| Crystal | Space group | System | measured | Method | Remark | Result |
|---|---|---|---|---|---|---|
| Bi3Sb2Te2(100) surface | C2/m | 7.2 Å film | - | r2SCAN meta-GGA | - | mean nearest-neighbour (NN) spacing 2.957 Å; extent of the slab's atomic coordinates along the surface normal 5.523 Å; minimum atomic pair distance r_min 2.885 Å |
| In2Ga3As2Sb3(100) surface | Imm2 | 6.5 Å film | - | HSE06 hybrid DFT | - | EA 4.46 eV |
| V2MoAu | P4/mmm | - | - | PET-OMat-S (machine-learned potential) | - | bulk modulus B0 182 GPa |
| Sr2PtNiO6(11-20) surface | R-3 | 5.6 Å film | - | DFT-LDA | - | EA 4.88 eV |
| ZrS2 (zirconium disulphide) | - | 2D sheet | - | r2SCAN+rVV10 | - | EA 5.26 eV |
| Sb4Te3 | R-3m | vanadium substituting for antimony (6-fold site), 1 in 16 | - | r2SCAN meta-GGA | - | unit-cell edge length a 4.286 Å; unit-cell parameter c 42.90 Å; average distance from the dopant site to its 6 nearest neighbors 2.884 Å; change in cell volume per atom -2.041 % |
| BaCaCu2Si2 | P-3m1 | neutral silicon-on-copper antisite defect, 24-atom cell | - | optB86b-vdW | - | mean density of states in a window of roughly ±0.4 eV centred on EF 0.520 states/eV per atom |
| Ti2HfCN2 | P-3m1 | zirconium substituting for hafnium, 25% Zr | - | WC | - | mean density of states in a window of roughly ±0.4 eV centred on EF 0.340 states/eV per atom |
| PtAgCu5Al | R3m | magnesium substituting for silver, 1 in 4 | - | r2SCAN meta-GGA | - | substitutional energy -1.13 eV |
| MnFe5 | P1 | - | - | r2SCAN meta-GGA | - | mean density of states in a window of roughly ±0.4 eV centred on EF 1.180 states/eV per atom |
| SrMg6In6 | C2/m | neutral In interstitial, 26-atom cell | - | HSE03 | - | mean density of states in a window of roughly ±0.4 eV centred on EF 0.324 states/eV per atom |
| CaPtSi | P213 | Sn substituting for Si, 1 in 16 | - | mBEEF | - | mean density of states in a window of roughly ±0.4 eV centred on EF 0.290 states/eV per atom |
| Sc5As3 | P6_3/mcm | - | - | r2SCAN meta-GGA | - | mean density of states in a window of roughly ±0.4 eV centred on EF 0.710 states/eV per atom |
| TaNbMo2Co10Al2 | Imm2 | - | - | HSE06 hybrid DFT | - | computed band gap 0.00 eV |
| UV2 | Fd-3m | lanthanum substituting for uranium, 1 in 8 | - | HSE06 hybrid DFT | - | mean density of states in a window of roughly ±0.4 eV centred on EF 1.141 states/eV per atom |
| YHg3 | P63/mmc | (10-10) surface, 11.3 Å film | - | HSE06 hybrid DFT | doubtful: it includes the strain energy of another functional's geometry | surface energy 0.84 J/m^2 |
| Ti3Se4 | P6_3/m | - | - | GFN1-xTB (tight binding) | doubtful: it relaxed to a cell whose proportions differ from the given one's by over 8% | mean density of states in a window of roughly ±0.4 eV centred on EF 2.882 states/eV per atom |
| 2H-gold | - | - | volume = 17.77 Å³/atom (diffraction) | r2SCAN meta-GGA | - | V/N 17.6 Å3/atom |
| Co (cobalt metal) | Fm-3m | (110) face, 8.6 Å film | Co (Fm-3m): mean surface energy = 1.95 J/m² (solid at melting point) | DFT (PBEsol) | - | surface energy 2.88 J/m^2 |
| Sr2MgZn | Fm-3m | - | - | DFT (PBEsol) | without LO-TO splitting | ω_max(Γ) 174 cm-1 |
| Bi2S2Te | C2/m | - | - | PBEsol0 | - | computed band gap 2.51 eV |
| HfCoAl2(001) surface | Cmcm | 6.6 Å film | - | DFT-LDA | doubtful: it includes the strain energy of another functional's geometry | surface energy 2.35 J/m^2 |
| Ba2Zr3O8 | C2/m | neutral missing barium atom, 26-atom cell, from the pure elements | - | DFT (PBEsol) | doubtful: the cell isn't fully relaxed | formation energy 9.76 eV |
| Zr2Ti3NbN6 | Pmm2 | neutral N vacancy (site 4 of 6), 48-atom cell, from the pure elements | - | DFT (PBEsol) | - | formation energy 2.73 eV |
| ZrPtPdIn | F-43m | - | - | PET-OMAD-S (machine-learned potential) | - | min. optical phonon freq. at Γ (imag. as negative) 68.48 cm-1 |
| TiWN2 | P3m1 | - | - | vdW-DF3-opt2 | doubtful: it includes the strain energy of another functional's geometry | formation energy from the elements -0.87 eV per atom |
| Y2Au2Bi(100) surface | P4/mbm | 3.9 Å film | - | HSE06 hybrid DFT | - | computed band gap 0.00 eV |
| Au6Ag2Ge(010) surface | Cmmm | 14.1 Å film | - | DFT-LDA | - | mean density of states in a window of roughly ±0.2 eV centred on EF 0.354 states/eV per atom |
| CuGaO2 | Pna21 | Al substituting for Ga, 12.5% Al | - | r2SCAN meta-GGA | - | unit-cell edge length a 5.333 Å; length of lattice vector b 6.477 Å; unit-cell parameter c 5.406 Å; average distance from the dopant site to its 4 nearest neighbors 1.773 Å; change in cell volume per atom -0.833 % |
| YbOBr (ytterbium oxide bromide) | P4/nmm | 2D sheet, 3 layers | - | vdW-DF2 | 4f levels left out | ionization potential (IP) 7.61 eV |
| Ca2MnBr6 | C2/m | 2D sheet, 2 layers | - | HSE06 hybrid DFT | - | ionization potential (IP) 7.56 eV |
| In3Ga2P5 | I-4m2 | (100) surface, 4.0 Å film | - | PET-OMAD-S (machine-learned potential) | - | surface energy 0.63 J/m^2 |